When InAlB2P4 in Pmm2 (at 10 GPa) is calculated with PET-OMat-S (machine-learned potential) (remark: without LO-TO splitting), the highest-frequency Γ mode without LO–TO splitting is 690 cm⁻¹. We ran DFT (PBEsol) on Na2ZnSnTe4 in I-4 (remark: without LO-TO splitting) and found that its highest-frequency Γ mode without LO–TO splitting is 190 cm⁻¹. When AgInTe2 in I-42d is calculated with DFT (r2SCAN) (remark: without LO-TO splitting), the highest-frequency Γ mode without LO–TO splitting is 164 cm⁻¹. In the lab, it shows a highest zone-centre phonon of 168 cm⁻¹ (far-infrared reflectivity). We ran PET-OMat-S (machine-learned potential) on SnMnNa₂Cl₆ in R3 (constrained to the Na₂MnSnBr₆ lattice) (remark: without LO-TO splitting) and found that its highest-frequency Γ mode without LO–TO splitting is 236 cm⁻¹. We ran DFT (r2SCAN) on VMn3Ge2C2 in P3m1 (remark: without LO-TO splitting) and found that its highest-frequency Γ mode without LO–TO splitting is 634 cm⁻¹. We ran MEAM (force field) on Pt₄Mo in I4/m (under biaxial strain of +1% in the (001) plane) (remark: without LO-TO splitting) and found that its highest-frequency Γ mode without LO–TO splitting is 179 cm⁻¹. We ran DFT (PBEsol) on Au₂HfSr in P4/mmm (constrained to the SrHfPd₂ lattice) (remark: without LO-TO splitting) and found that its highest-frequency Γ mode without LO–TO splitting is 155 cm⁻¹. We ran DFT (r2SCAN) on Os₂Ca₂Ge₂C in C2/m (constrained to the Ca₂Fe₂Ge₂C lattice) (remark: without LO-TO splitting) and found that its highest-frequency Γ mode without LO–TO splitting is 1002 cm⁻¹. When GaKTe₂ in I-42d is calculated with AM05 (remark: without LO-TO splitting), the highest-frequency Γ mode without LO–TO splitting is 205 cm⁻¹. We ran rVV10 on ordered MoS₀.₅Se₀.₅Te in R3m (under biaxial strain of +2.4% in the (0001) plane, other dimensions fixed) (remark: without LO-TO splitting) and found that its highest-frequency Γ mode without LO–TO splitting is 370 cm⁻¹. We ran DFT (PBEsol) on CsHF in C2/m (remark: without LO-TO splitting) and found that its highest-frequency Γ mode without LO–TO splitting is 3972 cm⁻¹. We ran DFT (PBEsol) on ordered CdSiP₁.₅Sb₀.₅ in C2 (remark: without LO-TO splitting) and found that its highest-frequency Γ mode without LO–TO splitting is 465 cm⁻¹. We ran DFT (PBEsol) on TiNbGe in I4/mmm (constrained to the HfTiGe lattice) (remark: without LO-TO splitting) and found that its highest-frequency Γ mode without LO–TO splitting is 341 cm⁻¹. When B20 CoSi in P2₁3 (uniaxially strained by +1.5% along [111]) is calculated with MACE-MPA-0 (machine-learned potential) (remark: without LO-TO splitting), the highest-frequency Γ mode without LO–TO splitting is 410 cm⁻¹. Experimentally, unstrained CoSi (P213) has a highest zone-centre phonon of 420 cm⁻¹ (single crystal, infrared reflectivity). We ran HISS+SOC on ZnSc₂GeO₆ in R3 (remark: without LO-TO splitting) and found that its highest-frequency Γ mode without LO–TO splitting is 713 cm⁻¹. We ran DFT (r2SCAN) on CrTa₂Ti in P4/mmm (remark: without LO-TO splitting) and found that its highest-frequency Γ mode without LO–TO splitting is 246 cm⁻¹. When ordered Mg₀.₂₅Cd₀.₅Zn₀.₂₅O in Pmm2 is calculated with DFT (PBEsol) (remark: without LO-TO splitting), the highest-frequency Γ mode without LO–TO splitting is 513 cm⁻¹. When rhombohedral AlLaO₃ (uniaxially strained by -1% along [11-20]) is calculated with DFT (PBEsol) (remark: without LO-TO splitting), the highest-frequency Γ mode without LO–TO splitting is 759 cm⁻¹. When W4AuSnC2 in P-6m2 is calculated with DFT (PBEsol) (remark: without LO-TO splitting), the highest-frequency Γ mode without LO–TO splitting is 670 cm⁻¹. When ordered Sr₀.₂₅Ca₀.₇₅Te₀.₅S₀.₅ in Cmmm (under biaxial strain of -1.5% in the (001) plane) is calculated with DFT (PBEsol) (remark: without LO-TO splitting), the highest-frequency Γ mode without LO–TO splitting is 272 cm⁻¹. We ran DFT (r2SCAN) on ordered Hg₀.₇₅Zn₀.₂₅Te in Pm (-3.6% [100] uniaxial strain, lateral dimensions fixed) (remark: without LO-TO splitting) and found that its highest-frequency Γ mode without LO–TO splitting is 182 cm⁻¹. We ran DFT-LDA on RhMn in Pm-3m (remark: without LO-TO splitting) and found that its highest-frequency Γ mode without LO–TO splitting is 236 cm⁻¹. We ran PET-OMat-S (machine-learned potential) on Sn₃Ge₂Si₇ in Cm (remark: without LO-TO splitting) and found that its highest-frequency Γ mode without LO–TO splitting is 454 cm⁻¹. When SnPbS₂ in Pmmn is calculated with DFT (PBEsol) (remark: without LO-TO splitting), the highest-frequency Γ mode without LO–TO splitting is 221 cm⁻¹.